Simulation summary

Formula & Symmetry & Case & Functional & Remark & Result & expt. \\
\hline
TaVPd$_{6}$ & P4/mmm & - & DFT-r2SCAN & - & density of states within about 0.4 eV of the Fermi energy 0.419 states/eV per atom; largest single-site spin moment (m$_{max}$) 2.228 Bohr magnetons & - \\
Cs2AgIrCl6 & #225 & point defect V_Cs^×, 30-atom cell, from the pure elements & vdW-DF & doubtful: it includes the strain energy of another functional's geometry & E$_{f}$ 5.03 eV & - \\
CdZn$_{4}$Se$_{4}$Te & Imm2 & (100) slab, 8.2 Å thick & DFT-HSE06 & - & average distance from each atom to its closest neighbor 2.461 Å; vertical distance between the film's topmost and bottommost nuclei 7.142 Å; shortest interatomic distance 2.407 Å & - \\
AgZn$_{2}$MnS$_{4}$ & I$\bar{4}$2m & In$_{Zn}$ defect, 1 out of 8 & vdW-DF-C09 & doubtful: it includes the strain energy of another functional's geometry & substitution energy E$_{sub}$ 0.10 eV & - \\
Mo$_{5}$Ag & P2/m & (100) slab, 10.7 Å thick & DFT (LDA) & - & WF 4.28 eV & - \\
Ti2Pt3Cu3 & R32 & (10-10) surface, 10.1 Å film & DFT-r2SCAN & - & WF 4.43 eV & - \\
zinc selenide (ZnSe) & Pmmn & (100) slab, 6.0 Å thick & HSE03 & - & EA 3.70 eV & ZnSe (F-43m): electron affinity 3.9 eV \\
Al2SiTe & I-42d & - & DFT-HSE06 & - & theoretical E$_{g}$^dir 1.591 eV; orientationally averaged effective hole mass (harmonic average) 0.261 m_0 & - \\
wolframite-type MgMoO4 & P2/c & - & r²SCAN+rVV10 & - & theoretical E$_{g}$^dir 2.955 eV & MgMoO4 (C2/m): optical gap 4.97 eV (the energy at which the edge's Urbach tails converge, from 100 to 500 K, by optical absorption, on a single crystal) \\
Zr$_{4}$TiN$_{5}$ & R$\bar{3}$m & Hf$_{Zr}$ defect (site 2 of 2), x_Hf = 25% & DFT (LDA) & - & density of states within about 0.4 eV of the Fermi energy 0.352 states/eV per atom & - \\
BaPt$_{2}$Zn$_{4}$ & P4$_{2}$/mnm & Au$_{Pt}$ defect, 1 out of 8 & DFT-HSE06 & - & substitution energy E$_{sub}$ 0.83 eV & - \\
B2 PdAl & Pm$\bar{3}$m & - & rev-vdW-DF2 & - & density of states within about 0.4 eV of the Fermi energy 0.341 states/eV per atom & - \\
Nb2Co2In & P4/mbm & (100) surface, 3.5 Å film & DFT-r2SCAN & - & average distance from each atom to its closest neighbor 2.587 Å; vertical distance between the film's topmost and bottommost nuclei 2.290 Å; shortest interatomic distance 2.518 Å & - \\
Na5Cl4Br & C2/m & (110) surface, 3.8 Å film & HISS & - & E$_{vac}$ − E$_{VBM}$ 7.88 eV & - \\
HfNi6Ga6 & C2/m & - & DFT-PBEsol & - & density of states within about 0.4 eV of the Fermi energy 0.595 states/eV per atom & - \\
CoNi$_{7}$Ge$_{4}$ & Pm & Ag$_{Ni}$ defect (site 2 of 7), 1 out of 14 & r²SCAN+rVV10 & - & density of states within about 0.4 eV of the Fermi energy 0.489 states/eV per atom & - \\
LaPd$_{5}$Al$_{2}$ & I4/mmm & neutral V$_{Al}$ defect, supercell of 32 atoms & DFT-PBEsol & - & density of states within about 0.4 eV of the Fermi energy 0.322 states/eV per atom & - \\
Ru$_{2}$PtAg & R3m & - & PET-OMAD-S (machine-learned potential) & without LO-TO splitting & ω$_{max}$(Γ) 275 cm⁻¹ & - \\
CaCu$_{4}$Si$_{3}$ & P4/mmm & Bi$_{Si}$ defect (5-fold site), 1 out of 12 & DFT-PBEsol & - & substitution energy E$_{sub}$ 0.78 eV & - \\
PdGeS & Pca2$_{1}$ & neutral S$_{Pd}$ defect, 24-atom supercell, referenced to the pure elements & DFT-HSE06 & doubtful: it includes the strain energy of another functional's geometry & E$_{f}$ 1.55 eV & - \\
Sr$_{2}$Pd$_{4}$P$_{3}$ & I$\bar{4}$m2 & - & HSE12 & - & density of states within about 0.4 eV of the Fermi energy 0.258 states/eV per atom & - \\
δ-Pd$_{2}$Al$_{3}$ & - & (11$\bar{2}$0) slab, 6.3 Å thick & optB88-vdW & - & WF 4.59 eV & - \\
LaZn$_{5}$Ga$_{2}$ & Immm & Al$_{Ga}$ defect, 1 out of 8 & r²SCAN+D3(BJ)-ATM & - & density of states within about 0.4 eV of the Fermi energy 0.267 states/eV per atom & - \\
Sr2CuO3 & Immm & V substituting for Sr, 1 in 10 & DFT-r2SCAN & - & degree of spin polarisation around E$_{F}$ -48.73 %; total magnetization of the cell 2 Bohr magnetons; largest single-site spin moment (m$_{max}$) 0.504 Bohr magnetons & - \\